crystal & space group & case & measured & functional & result \\
\hline
Hf2ZrTiO8 & C222 & - & - & LDA & calculated smallest valence-to-conduction band gap at the same k-point 2.916 eV \\
Sc7InN8 & P2/m & -3% biaxial strain in the (001) plane & - & GGA-PBE & E$_{strained}$ − E$_{unstrained}$ 32.45 meV per atom; average in-plane stress (σ$_{xx}$ + σ$_{yy}$)/2 (tensile > 0) -15.27 GPa \\
alpha-SnO & No. 129 & -0.8% biaxial strain in the (001) plane & unstrained SnO (P4/nmm): volume = 18.13 Å³/atom (296 K, diffraction) & PBE+D3(BJ) & atomic volume 17 Å3/atom \\
orthorhombic HfZr$_{2}$TiO$_{8}$ & No. 21 & -3% biaxial strain in the (001) plane, other dimensions held & - & GGA-PBEsol & effective mass of electrons 0.72 m_0 \\